AlGaP2O8 (C2) by vdW-DF => calculated Eg 4.5 eV
HZO (Cmmm), at 6 GPa by HSE06 => calculated Eg 5.3 eV
ThCr2Si2-type BaRu2As2 (I4/mmm) by optB86b-vdW => calculated Eg 0.0 eV [measured: band gap = 0 eV (a metal, no gap)]
ZrPd (Cmcm) by LDA => calculated Eg 0.0 eV
SnSi5 (Imm2), -4.5% uniaxial strain along [001] by AK13 => calculated Eg 0.8 eV
CsMgAgS2 (Cmme) by HISS+SOC => calculated Eg 3.8 eV
Bi2OS2 (P4/nmm), +2.25% shear strain between [001] and [100] by r²SCAN+D3(BJ)+SOC => calculated Eg 0.5 eV [measured: unstrained Bi2OS2 (tetragonal layered, CeOBiS2 type, P4/nmm): band gap = 0.99 eV (powder, diffuse reflectance)]
Rb5H4Cl (Immm) by HSE06 => calculated Eg 4.2 eV
AlGaSe5 (I-4), at 1.5 GPa by HSE12s => calculated Eg 2.4 eV
Hf2WPd (P4/mmm), +3% uniaxial strain along [110] by HSE06 => calculated Eg 0.0 eV
hafnon (hafnium silicate), +2% biaxial strain in the (100) plane, other dimensions held by RS-DDH => calculated Eg 7.9 eV [measured: unstrained HfSiO4 (amorphous): band gap = 6.0 eV]
BeMgCd2Te4 (P-42m), +1.6% biaxial strain in the (001) plane by HSE06 => calculated Eg 2.3 eV